DFT results

[vdW-DF] Na2LiRhCl6 [R3, No. 146]: lowest q = 0 optical phonon frequency ν_opt (minus sign if imaginary) = 66.78 cm⁻¹
[optB86b-vdW] CaPtSi3 [I4mm, No. 107]: enthalpy of formation = -0.66 eV per atom
[GW (G0W0 from r2SCAN)] TaRuAs [F-43m, No. 216], (111) plane strained biaxially by +1.5%: theoretical band gap = 0.76 eV
[r²SCAN] NbS [P-6m2], +1% biaxial strain in the (10-10) plane: mean density of states in a window of roughly ±0.2 eV centred on EF = 0.618 states/eV per atom, ⟨vF⟩ = 5.681 10⁵ m/s, strain energy per atom = 3.451 meV per atom, avg. in-plane stress (+ = tension) = 3.551 GPa
[optB86b-vdW] BaAuZn3 [I4mm, No. 107]: mean density of states in a window of roughly ±0.2 eV centred on EF = 0.587 states/eV per atom
[MS-PBEl] Ni2GaAl [Fm-3m]: mean density of states in a window of roughly ±0.2 eV centred on EF = 0.421 states/eV per atom, ⟨vF⟩ = 7.223 10⁵ m/s
[r2SCANh] SrAl2P2 [P6_3/mmc, No. 194]: theoretical band gap = 0.80 eV
[MS0] ZnCd2HgS3Se [Pm, No. 6]: enthalpy of formation = -0.53 eV per atom
[r²SCAN] Si2Ge3C [Cm, No. 8]: average distance from the Si site to its first coordination shell = 2.010 Å
[PBEsol] YPtP2 [I-4m2, No. 119]: mean density of states in a window of roughly ±0.2 eV centred on EF = 0.292 states/eV per atom, ⟨vF⟩ = 6.697 10⁵ m/s, G_VRH = 66.92 GPa, aggregate Young's modulus Y (VRH) = 172.5 GPa, single-crystal elastic constant C11 = 183.4 GPa, single-crystal elastic constant C12 = 97.32 GPa
[r²SCAN] CaPd2Sn [R-3m], +4.5% uniaxial strain along [1-100]: lattice parameter a = 4.730 Å, c-axis length = 13.79 Å, ρ = 7.172 g/cc, average distance from each atom to its closest neighbor = 2.745 Å, shortest Sn–neighbor distance in the first coordination shell = 2.705 Å, distance from tin to the furthest atom in its first coordination sphere = 2.823 Å
[r²SCAN] ZnInGaSe3Te [P1] (remark: without LO-TO splitting): top zone-centre optical mode = 238 cm⁻¹
[r²SCAN] MgCuZn2Se4 [I-42m, No. 121], fixed MgAgZn2Se4 cell (remark: without LO-TO splitting): top zone-centre optical mode = 248 cm⁻¹
[PET-OMAD-S (machine-learned potential)] SrAgSn [Imm2, No. 44] (remark: without LO-TO splitting): top zone-centre optical mode = 148 cm⁻¹
[PBEsol] Ti2WCu [Fm-3m, No. 225]: lowest q = 0 optical phonon frequency ν_opt (minus sign if imaginary) = 169.2 cm⁻¹, electron-phonon coupling strength λ = 0.315, mean free path of electrons at 300 K = 5.920 nm
[PBEsol] H4NF [P-43m, No. 215], under +1.5% shear between [110] and [001]: strain energy per atom = 0.082 meV per atom, shear stress τ = 0.312 GPa
[r²SCAN] MgZn2O3 [P3m1, No. 156], at 5 GPa: lattice parameter a = 3.194 Å, c-axis length = 7.784 Å, ρ = 4.904 g/cc, average distance from each atom to its closest neighbor = 1.948 Å, shortest O–neighbor distance in the first coordination shell = 1.941 Å, distance from oxygen to the furthest atom in its first coordination sphere = 1.960 Å
[r²SCAN] C3Si [Pmma]: enthalpy of formation = 0.40 eV per atom
[r²SCAN] Ca2Pd4SiGeSb2 [Amm2], on the lattice of Ca2Pd4SiGeAs2 (remark: without LO-TO splitting): top zone-centre optical mode = 385 cm⁻¹
[N12] K2CaMgAs2 [P-4m2]: lowest q = 0 optical phonon frequency ν_opt (minus sign if imaginary) = 86.32 cm⁻¹
[r²SCAN] BaSr2Tl3S3Cl3 [Cm], +1% biaxial strain in the (001) plane: lowest q = 0 optical phonon frequency ν_opt (minus sign if imaginary) = 40.94 cm⁻¹, mean high-frequency relative permittivity = 4.128, long-wavelength refractive index n∞ averaged over polarisation directions = 2.032
[r²SCAN] Ta3NbNi4Ga4 [P-43m, No. 215]: hole effective mass (harmonic mean over directions) = 0.229 m₀, highest Γ-point phonon frequency of the simulation cell = 284.3 cm⁻¹, excess enthalpy over a mechanical mixture of F-43m TaNiGa and F-43m NbNiGa = -0.166 meV per atom
[B3PW91] Ba2PtH4 [I4/mmm, No. 139]: atomic volume = 17.6 Å³/atom
[rVV10] CaPb2I6 [C2/m, No. 12] (remark: without LO-TO splitting): top zone-centre optical mode = 179 cm⁻¹
[r²SCAN] HfVC [Pmn2_1, No. 31]: enthalpy of formation = -0.57 eV per atom
[HSE06] AlNi4Sb [F-43m, No. 216]: theoretical band gap = 0.00 eV
[PET-OMAD-S (machine-learned potential)] Ca2Zn3S4Te [R3m, No. 160]: enthalpy of formation = -1.01 eV per atom
[optB88-vdW] ordered HgS0.75Se0.25 [I4/mmm, No. 139]: lowest q = 0 optical phonon frequency ν_opt (minus sign if imaginary) = 36.19 cm⁻¹
[HSE06] germania (GeO2) [Pna2_1, No. 33]: theoretical band gap = 5.67 eV [measured: GeO2 (rutile, P42/mnm): band gap 4.68 eV (10 K, optical absorption)]
[HSE12s] In2Sc3P5 [C2/m]: theoretical band gap = 0.00 eV
[HSE06] AgInC4N4 [P-43m], at 3 GPa: theoretical band gap = 5.60 eV
[PBEsol] K2Cd2SSe2 [C2/m, No. 12]: theoretical minimum direct energy gap = 1.301 eV